Calculated properties

Calculations on As3F3In2Sc2 (space group #5) with DFT-LDA yield a calculated bandgap energy of 0.20 eV.
Calculations on GaLu2Si2 (space group #71) with r²SCAN yield an average volume per atom of 19.0 A^3/atom.
With LAK, we obtain for CoSSb (space group #14) (remark: doubtful: it includes the strain energy of another functional's geometry) a heat of formation of -0.22 eV atom⁻¹.
With HSE, we obtain for CoRu7 (space group #225) ((001) in-plane biaxial strain of -0.8%) an average DOS within approximately ±0.2 eV of the Fermi level of 0.776 states/eV per atom, an energy difference ΔE with respect to the unstrained lattice of 3.240 meV atom⁻¹ and a half-trace of the in-plane stress tensor (compression negative) of -5.113 GPa.
Calculations on BiF5N2 (space group #71) ((100) in-plane biaxial strain of +1.5%) with r2SCAN+D3(BJ) yield an energy difference ΔE with respect to the unstrained lattice of -0.739 meV atom⁻¹ and a half-trace of the in-plane stress tensor (compression negative) of 0.290 GPa.
With RPA@r2SCAN, we obtain for Pd2SiS6 (space group C2/m) a heat of formation of -0.47 eV atom⁻¹.
Calculations on L12 AlNi3 ((001) in-plane biaxial strain of -1%) with HSE yield a net magnetization of 0.30 Bohr magnetons per atom. Experiment gives unstrained AlNi3 (Pm-3m) a net moment of 0.0563 μB/atom (at a low temperature).
With BEEF-vdW, we obtain for C8H2Cl4O4 (space group #12) (pressurized to 6 GPa) a CBM effective mass of 2.32 m_0.